DFT results

We ran r2SCAN+rVV10 on Cs4MgSb2 in R-3m and found that its bulk modulus is 11 GPa.
When Ni(ClO3)2 in P21/c (temperature: 300) is calculated with HSE06 hybrid DFT (remark: without scattering by spins), the lattice thermal conductivity in its best direction at 300 K by the Boltzmann equation in HSE06 is 3.02 W/(m K), the mean lattice thermal conductivity with one isotope of each element at 300 K by the Boltzmann equation in HSE06 is 2.31 W/(m K), the lattice thermal conductivity along a at 300 K by the Boltzmann equation in HSE06 is 3.00 W/(m K), the lattice thermal conductivity along b at 300 K by the Boltzmann equation in HSE06 is 1.53 W/(m K) and the lattice thermal conductivity along c at 300 K by the Boltzmann equation in HSE06 is 2.37 W/(m K).
We ran r2SCAN meta-GGA on Y4Zn3Ga in R-3m and found that its spin polarisation of the current, negative for the minority spin is 0.00 %, its lowest plasma frequency of any direction is 3.50 eV, its highest plasma frequency of any direction is 3.59 eV, its resistivity times mean free path is 15.4 10⁻¹⁶ Ω m², its resistivity times mean free path, along the best axis is 15.3 10⁻¹⁶ Ω m² and its resistivity times mean free path, along the worst axis is 15.8 10⁻¹⁶ Ω m².
When Sm9Ga4 in I4/m is calculated with r2SCAN meta-GGA, the phonon-limited resistivity at 300 K along the best direction is 187.99 μΩ cm.
When Sc4TiTaMo4C10 in R-3m is calculated with r2SCAN meta-GGA, the density is 6.89 g/cm³, the energy above competing phases is 13 meV/atom, the cohesive energy is 6.93 eV/atom and the states at Fermi level is 0.46 per eV per atom.
When KNaMo2O4 in P63/mmc is calculated with r2SCAN+U, the lowest optical vibration at Γ in either order is 43 cm⁻¹ and the spin-phonon shift at Γ is 17 cm⁻¹.
We ran r2SCAN meta-GGA on a (113)-oriented Li5Pd2As surface in P4/mmm and found that its surface energy is 0.7 J/m².
When PbMoO4 in I41/amd is calculated with r2SCAN meta-GGA, the volume is 17 Å³ per atom. When PbMoO4 (I41/a) is measured, the volume is 14.90 Å³/atom (diffraction).
We ran r2SCAN, harmonic on Ti2Fe2Ir2ZnSi in P-4m2 and found that its root-mean-square displacement of Zn along one axis at 298 K by r2SCAN is 0.062 Å.
We ran r2SCAN+rVV10 on Tl2SiTe3 in P21/c and found that its bulk modulus is 23 GPa.
We ran r2SCAN meta-GGA on Li2MgGa in P4/nmm and found that its width of the clear window above the lowest plasmon is 0.00 eV, its width of the hyperbolic range of photon energy is 0.00 eV, its chroma C* is 26, its lightness L* is 73, its redness a* is -13 and its yellowness b* is -22.
We ran r2SCAN meta-GGA on TiTc2Al in Fm-3m and found that its formation energy is -0.4 eV per atom.
We ran r2SCAN+rVV10 on Sn7Te3S10Cl8 in P1 and found that its static dielectric constant is 10.
When magnesiochromite (MgCr2O4) (temperature: 600) is calculated with r2SCAN+U (remark: without scattering by spins), the lattice thermal conductivity in its best direction at 600 K by the Boltzmann equation in r2SCAN+U is 24.06 W/(m K), the mean lattice thermal conductivity with one isotope of each element at 600 K by the Boltzmann equation in r2SCAN+U is 24.37 W/(m K), the lattice thermal conductivity along a at 600 K by the Boltzmann equation in r2SCAN+U is 24.06 W/(m K), the lattice thermal conductivity along b at 600 K by the Boltzmann equation in r2SCAN+U is 24.06 W/(m K) and the lattice thermal conductivity along c at 600 K by the Boltzmann equation in r2SCAN+U is 24.06 W/(m K).
We ran r2SCAN+rVV10 on ZnAlSbTe in R3m and found that its bulk modulus is 54 GPa.
We ran r2SCAN meta-GGA on CuBS2 in Pna21 and found that its formation energy is -0.4 eV per atom.